Calculated properties

- δ-hafnium(III) nitride: PET-OMAD-S (machine-learned potential) volume 11.4 Å³ per atom [experiment: volume = 11.53 Å³/atom (diffraction)]
- monoclinic Co<sub>7</sub>NiTi<sub>4</sub> (space group P2/m): CHGNet 0.3.0 (machine-learned potential) volume 12.2 Å³ per atom
- tetragonal AlW<sub>2</sub> (space group I4/mcm): HSE06 volume 15.1 Å³ per atom
- monoclinic Li<sub>2</sub>MgS<sub>4</sub>Sn (space group P2/m): vdW-DF2 volume 19.9 Å³ per atom
- NiCuIn4 (space group P4/mmm): PET-MAD-S 1.6 (machine-learned potential) volume 20.2 Å³ per atom
- monoclinic Mn<sub>2</sub>W (space group C2/m): HSE06 (remark: doubtful) volume 16.1 Å³ per atom
- orthorhombic HSe<sub>2</sub>Y (space group Pmn2<sub>1</sub>): optB88-vdW volume 24.3 Å³ per atom
- cubic AuCuSr<sub>2</sub> (space group Fm-3m): vdW-DF-cx volume 26.0 Å³ per atom
- hexagonal NNb<sub>3</sub> (space group P-6m2): HISS volume 14.7 Å³ per atom
- trigonal Al<sub>3</sub>AsInP<sub>3</sub> (space group P3m1): PBEsol volume 22.2 Å³ per atom
- Si3Ge2Sn (space group I-4m2), +2.4% uniaxial strain along [001]: PET-OMat-S (machine-learned potential) volume 23.9 Å³ per atom
- Ag2HgGeSe3Te (space group Cm), at 1 GPa: HSE06 volume 27.4 Å³ per atom
- orthorhombic Cd<sub>2</sub>PbS<sub>2</sub>Te (space group Imm2): HISS volume 30.0 Å³ per atom
- BeTe (space group F-43m), +0.75% uniaxial strain along [001]: GFN1-xTB (tight binding) volume 21.5 Å³ per atom
- FeB-type titanium monosilicide: r2SCAN-L volume 14.7 Å³ per atom
- orthorhombic OsPt<sub>5</sub> (space group Cmmm): MACE-MPA-0 (machine-learned potential) volume 15.3 Å³ per atom
- monoclinic HfTe<sub>6</sub>Ti (space group Pm): vdW-DF3-opt1 volume 27.5 Å³ per atom
- half-Heusler AsIrTi, -1% biaxial strain in the (001) plane: PET-OMAD-S+D3(BJ) (machine-learned potential) volume 16.4 Å³ per atom
- Sn3GeO8 (space group Immm): PET-OMat-S (machine-learned potential) volume 11.9 Å³ per atom
- monoclinic SSeSi (space group C2/m): rVV10 volume 26.3 Å³ per atom
- tetragonal Co<sub>3</sub>V<sub>2</sub> (space group I4/mmm), at 8 GPa: PBEsol volume 10.8 Å³ per atom
- monoclinic copper gallium ditelluride (space group Cm): HSEsol volume 26.8 Å³ per atom
- trigonal MgPb<sub>2</sub>SSe<sub>2</sub> (space group P-3m1): MS1 volume 25.5 Å³ per atom
- monoclinic CsPbRbS<sub>4</sub>Th (space group P2/m): HSE06 volume 31.2 Å³ per atom
- LaOBr (space group P4/nmm), at 0.5 GPa: LDA+SOC volume 19.8 Å³ per atom [experiment: LaOBr (P4/nmm) at ambient pressure: volume = 21.07 Å³/atom (diffraction)]
- tetragonal PtRu (space group P4/mmm): AM05 volume 14.0 Å³ per atom
- GeBiTe2Se (space group C2), -0.5% biaxial strain in the (001) plane: rVV10 volume 32.9 Å³ per atom
- orthorhombic N<sub>3</sub>TaTi<sub>2</sub> (space group Immm): HSE06 volume 9.7 Å³ per atom
- rhombohedral BeHg<sub>4</sub>S<sub>3</sub>Te<sub>2</sub> (space group R3m): HSE06 volume 27.0 Å³ per atom
- rhombohedral LiLuSTe (space group R-3m): r²SCAN volume 24.1 Å³ per atom
- hexagonal HfNbP (space group P-62m): LDA volume 16.1 Å³ per atom
- rock-salt strontium monoxide (space group Fm-3m): PET-OMAD-S (machine-learned potential) volume 16.8 Å³ per atom [experiment: volume = 17.19 Å³/atom (298 K, diffraction)]